Computed values

1. W3MoS5Se3 (Cm): HSEsol calculated widest DOS gap near the Fermi level EF 1.283 eV, calculated energy separation between the highest filled and lowest empty states 1.283 eV
2. LiCdPtSn (F-43m), (110) surface, 6.9 Å film: r²SCAN average nearest-neighbor distance ⟨dNN⟩ 2.789 Å, slab thickness between the outermost nuclei 5.422 Å, shortest interatomic distance d_min 2.725 Å
3. WZ AlAs(11-20) surface, 4.0 Å slab: r²SCAN+D3(BJ) (remark: doubtful: it includes the strain energy of another functional's geometry) E_surf 0.79 J m⁻²
4. tetragonal Ba2ScTaO6 (P4/mmm), neutral vacant oxygen site (next to 1 Sc and 1 Ta), 30-atom supercell, elemental reference states: MACE-MPA-0 (machine-learned potential) ΔEf 6.05 eV
5. orthorhombic TiGeO4(010) surface (Cmmm), 9.6 Å slab: LDA electron affinity χ 7.00 eV
6. theta-Al2O3 (C2/m), neutral Al vacancy (6-fold site), 30-atom cell, Al-rich: vdW-DF2 (remark: doubtful: it includes the strain energy of another functional's geometry) ΔEf 12.15 eV
7. orthorhombic Ta3VW2N6 (Pmm2): r²SCAN density of states N(E) averaged over approximately EF ± 0.4 eV 0.338 states/eV per atom
8. tetragonal SrAuSi3 (I4mm), palladium-on-gold substitution, substitution level 1/5: r²SCAN density of states N(E) averaged over approximately EF ± 0.4 eV 0.260 states/eV per atom
9. 3C-AlN: GGA-PBE volume per atom 10.7 Å3/atom; vs lab value: AlN (P63mc): volume = 10.43 Å³/atom (diffraction)
10. AlSb (F-43m), (110) surface, 11.0 Å film: GGA-PBEsol calculated band gap 0.54 eV; vs lab value: bulk AlSb (zincblende, F-43m): band gap = 1.6 eV (0 K)
11. tetragonal MgGeP2 (I-42d), neutral vacant phosphorus site, 32-atom supercell, elemental reference states: MACE-MPA-0 (machine-learned potential) ΔEf 1.36 eV
12. Al2NP (R3m), (11-20) surface, 5.2 Å film: HSE06 electron affinity χ 4.08 eV
13. orthorhombic SnS2 (Pbcn): MACE-MPA-0+D3(BJ) (machine-learned potential) volume per atom 22.0 Å3/atom
14. monoclinic RbBiO2(001) surface (C2/c), 12.6 Å slab: GGA-PBEsol electron affinity χ 2.39 eV
15. monoclinic Ag2Ni3Sn2 (Cm): r²SCAN density of states N(E) averaged over approximately EF ± 0.2 eV 0.594 states/eV per atom
16. monoclinic CsAlS2 (C2/c): LDA CBM effective mass 0.30 m₀